Simulation summary

Compound  Symmetry  Case  Theory  Remark  Result  lab value
ordered AlP$_{0.25}$Sb$_{0.75}$  Cm  Te at the Sb position ($\mathrm{Te_{Sb}}$) (site 3 of 3), 16.7% Te  GGA-PBEsol  -  calculated max. energy gap near E$_{F}$ 0.480 eV; calculated energy of the lowest unoccupied state relative to the highest occupied state 0.000 eV  -
ordered Mg$_{0.5}$Zn$_{0.5}$O  Cm  Cu at the Zn position ($\mathrm{Cu_{Zn}}$) (site 3 of 3), 11.1% Cu  PBEsol+U+D3  doubtful  calculated max. energy gap near E$_{F}$ 1.191 eV  Mg0.5Zn0.5O (alloy, P63mc): band gap 4.5 eV (film)
GeBi2Te4  R-3m  neutral Ge interstitial, 28-atom cell  optB88-vdW  -  calculated max. energy gap near E$_{F}$ 0.509 eV; calculated energy of the lowest unoccupied state relative to the highest occupied state 0.000 eV  undoped GeBi2Te4 (R-3m): band gap 0.18 eV
Al6As5Sb  P3m1  -  revPBE+D3(BJ)  -  calculated max. energy gap near E$_{F}$ 0.702 eV; calculated energy of the lowest unoccupied state relative to the highest occupied state 0.702 eV  -
ordered ZnIn$_{0.5}$Al$_{1.5}$O$_{4}$  Cm  -  PW91+U  -  calculated max. energy gap near E$_{F}$ 2.447 eV; calculated energy of the lowest unoccupied state relative to the highest occupied state 2.447 eV  -
Ag$_{3}$BiIn$_{2}$O$_{6}$  C2/m  Sn at the In position ($\mathrm{Sn_{In}}$), 1 in 6  GGA-PBEsol  -  calculated max. energy gap near E$_{F}$ 1.719 eV; calculated energy of the lowest unoccupied state relative to the highest occupied state 0.000 eV  -
InAl2N3  P3m1  neutral N vacancy (site 3 of 6), 48-atom cell  HSE  -  calculated max. energy gap near E$_{F}$ 1.891 eV; calculated energy of the lowest unoccupied state relative to the highest occupied state 0.000 eV  -
tetragonal barium tin tetrafluoride  -  -  PBE0@PBE  -  calculated max. energy gap near E$_{F}$ 5.178 eV; calculated energy of the lowest unoccupied state relative to the highest occupied state 5.178 eV  -
rock-salt ZnO  Fm-3m  -  HSE06@PBE  -  calculated max. energy gap near E$_{F}$ 2.712 eV; calculated energy of the lowest unoccupied state relative to the highest occupied state 2.712 eV  ZnO (hexagonal): band gap 3.2 eV (300 K, direct)
KLaO$_{2}$  R$\bar{3}$m  Y at the La position ($\mathrm{Y_{La}}$), 1 in 7  RPBE  -  calculated max. energy gap near E$_{F}$ 3.962 eV; calculated energy of the lowest unoccupied state relative to the highest occupied state 3.962 eV  -
ordered W$_{0.5}$Mo$_{0.5}$O$_{3}$  P4mm  neutral O-site vacancy ($\mathrm{V_{O}}$) (next to 1 W), 32-atom cell  AM05  -  calculated max. energy gap near E$_{F}$ 0.294 eV; calculated energy of the lowest unoccupied state relative to the highest occupied state 0.000 eV  -
monoclinic hafnium dioxide  -  F at the O position ($\mathrm{F_{O}}$) (4-fold site), 1 in 16  r²SCAN  -  calculated max. energy gap near E$_{F}$ 4.586 eV; calculated energy of the lowest unoccupied state relative to the highest occupied state 0.000 eV  undoped HfO2 (monoclinic, P21/c): band gap 5.7 eV
NbO$_{5}$Ta  Pmc2$_{1}$  neutral O-site vacancy ($\mathrm{V_{O}}$) (next to 1 Nb and 1 Ta), 28-atom cell  revPBE  -  calculated max. energy gap near E$_{F}$ 1.577 eV; calculated energy of the lowest unoccupied state relative to the highest occupied state 0.182 eV  -
BiSbSeTe$_{2}$  -  neutral Sb-on-Bi antisite defect ($\mathrm{Sb_{Bi}}$) (next to 3 Se and 3 Te) in a sheet, 20-atom cell  HSE06@PBE  -  calculated max. energy gap near E$_{F}$ 1.266 eV; calculated energy of the lowest unoccupied state relative to the highest occupied state 1.266 eV  -
AgBi$_{3}$Na$_{2}$S$_{6}$  P$\bar{1}$  -  PW91  -  calculated max. energy gap near E$_{F}$ 0.857 eV; calculated energy of the lowest unoccupied state relative to the highest occupied state 0.857 eV  -
ordered Ga$_{0.8}$Al$_{0.2}$Sb  Cm  -  r²SCAN  -  calculated max. energy gap near E$_{F}$ 0.580 eV; calculated energy of the lowest unoccupied state relative to the highest occupied state 0.580 eV  Ga0.8Al0.2Sb (alloy, F-43m): band gap 0.94 eV (300 K, cast ingot, p-type 8.6e17 to 2.8e18 cm-3, optical)
C$_{6}$Si$_{5}$Sn  P3m1  -  HSE06@PBE  -  calculated max. energy gap near E$_{F}$ 1.566 eV; calculated energy of the lowest unoccupied state relative to the highest occupied state 1.566 eV  -
ordered Ge$_{0.25}$Si$_{0.75}$  Fmm2  -  mBJ  -  calculated max. energy gap near E$_{F}$ 0.804 eV; calculated energy of the lowest unoccupied state relative to the highest occupied state 0.804 eV  -
elemental silicon  R$\bar{3}$m  P at a substitutional site ($\mathrm{P_{Si}}$), under -2% of biaxial strain in the (111) plane, 3.12% P  DFT-LDA  -  calculated max. energy gap near E$_{F}$ 0.403 eV; calculated energy of the lowest unoccupied state relative to the highest occupied state 0.000 eV  undoped Si (adamantine, Fd-3m): band gap 1.12 eV (300 K)
AlGa$_{4}$InN$_{6}$  P3m1  -  SCAN  -  calculated max. energy gap near E$_{F}$ 1.259 eV; calculated energy of the lowest unoccupied state relative to the highest occupied state 1.259 eV  -
hafnium(IV) silicate  Cmmm  P at the O position ($\mathrm{P_{O}}$) (next to 1 Si), 6.25% P  GGA-PBEsol  -  calculated max. energy gap near E$_{F}$ 0.822 eV; calculated energy of the lowest unoccupied state relative to the highest occupied state 0.435 eV  undoped HfSiO4 (amorphous): band gap 6.0 eV
ordered MgSn$_{0.5}$Si$_{0.5}$O$_{3}$  R3  -  HSE  -  calculated max. energy gap near E$_{F}$ 5.458 eV; calculated energy of the lowest unoccupied state relative to the highest occupied state 5.458 eV  -
ordered Ge$_{0.5}$Si$_{0.5}$C  P$\bar{4}$m2  -  GFN1-xTB (tight binding)  -  calculated max. energy gap near E$_{F}$ 2.217 eV; calculated energy of the lowest unoccupied state relative to the highest occupied state 2.217 eV  -
ordered In$_{0.25}$Ga$_{0.75}$Se$_{0.75}$S$_{0.25}$  P3m1  -  PBE+rVV10L  -  calculated max. energy gap near E$_{F}$ 0.596 eV; calculated energy of the lowest unoccupied state relative to the highest occupied state 0.596 eV  -